Calculated properties

Calculations on Ba1 Ca1 O2 (space group No. 187) with MACE-MPA-0 (machine-learned potential) yield a lowest optical phonon at the zone centre (negative if imaginary) of 102.3 cm⁻¹.
Experiment gives FeN (F-43m) a volume of 9.99 Å³/atom (diffraction). With PET-MAD-S 1.6 (machine-learned potential), we obtain for γ''-FeN a volume of 9.2 Å³ per atom.
Calculations on WPd2NiSi2 (space group P3m1) with PET-OMat-S (machine-learned potential) (remark: without LO-TO splitting) yield a highest zone-center phonon of 285 cm⁻¹.
With DFT-LDA, we obtain for Ga4 Ge1 Te7 (space group No. 164) a volume of 25.5 Å³ per atom.
With HSE06 hybrid DFT, we obtain for diamond-cubic Ge (space group Fd-3m) a calculated band gap of 0.37 eV.
With MACE-MPA-0 (machine-learned potential), we obtain for As1 Ca1 Cd1 Cl1 (space group No. 187) a bulk modulus of 43 GPa.
Calculations on F8 Ge1 Sn1 (space group No. 12) ([010] axis strained uniaxially by +2%) with PBE+D3(BJ) yield an energy relative to the unstrained cell of 3.745 meV/atom and a uniaxial stress, positive in tension of 4.421 GPa.
With PET-MAD-S 1.6 (machine-learned potential), we obtain for Mo1 Si8 Ta1 W2 (space group No. 10) a bulk modulus of 182 GPa.
With TPSS, we obtain for orthorhombic MgGeN2 (space group Pna21) (-0.75% biaxial strain in the (001) plane) a hole mass (harmonic mean over directions) of 0.566 m_e.
In experiments on unstrained Cu (Fm-3m), the volume is 11.49 Å³/atom (180 K, diffraction). With r2SCAN meta-GGA, we obtain for hcp Cu (+3% biaxial strain parallel to (11-20)) a volume of 12.0 Å³ per atom.
Calculations on Ge1 O8 Sn2 Ti1 (space group No. 2) with MACE-MPA-0 (machine-learned potential) yield a volume of 11.4 Å³ per atom.
With GGA-PBE, we obtain for As1 Bi2 O8 V1 (space group No. 82) (+1.6% biaxial strain parallel to (110)) a calculated band gap of 2.38 eV.
With HSE06@PBE, we obtain for Mg1 Pb1 Se2 (space group No. 156) a calculated smallest direct gap of 2.137 eV.
Calculations on Ce2 O6 Pb1 Sn1 (space group No. 146) with r2SCAN meta-GGA (remark: doubtful: this method may have relaxed the cell to another structure than the given one) yield a volume of 17.6 Å³ per atom.
With GGA-PBEsol, we obtain for Ca2 O6 Sn1 Zr1 (space group No. 25) an electron effective mass of 0.41 electron masses.
When Cu1 Mn1 O2 (triclinic distorted delafossite, C-1 setting, P-1) is measured, a = 5.575, b = 2.88, c = 5.893 Å (2 K, neutron powder diffraction, on the paper's own axes). When unstrained Cu1 Mn1 O2 (crednerite, C2/m) is measured, the density is 5.38 g/cm³. With GGA-PBEsol, we obtain for Cu1 Mn1 O2 (space group No. 2) (-1.2% biaxial strain parallel to (100)) a lattice constant a of 2.861 Å, a lattice constant b of 3.047 Å, a lattice constant c of 5.797 Å, a density of 5.661 g/cm³, a mean distance to the nearest neighbour of 1.836 Å and a shortest distance from Cu to its first shell of neighbours of 1.814 Å.